At the DFT-PBE level, Hf8C5 (R-3m) shows a volume of 15 Å³/atom.
According to rev-vdW-DF2, WS3 (P4/nmm) has a volume of 29 Å³/atom.
At the PET-OMat-S+D3(BJ) (machine-learned potential) level, MoSeTe (P-6m2) (P-6m2 ordered phase, 0% dissimilar pairs) shows a volume of 22 Å³/atom.
According to DFT (LDA), AgCuSe (Cmcm) (pressurized to 10 GPa) has a volume of 15 Å³/atom. Experiment gives AgCuSe (Pmmn) at ambient pressure a volume of 17.57 Å³/atom (diffraction).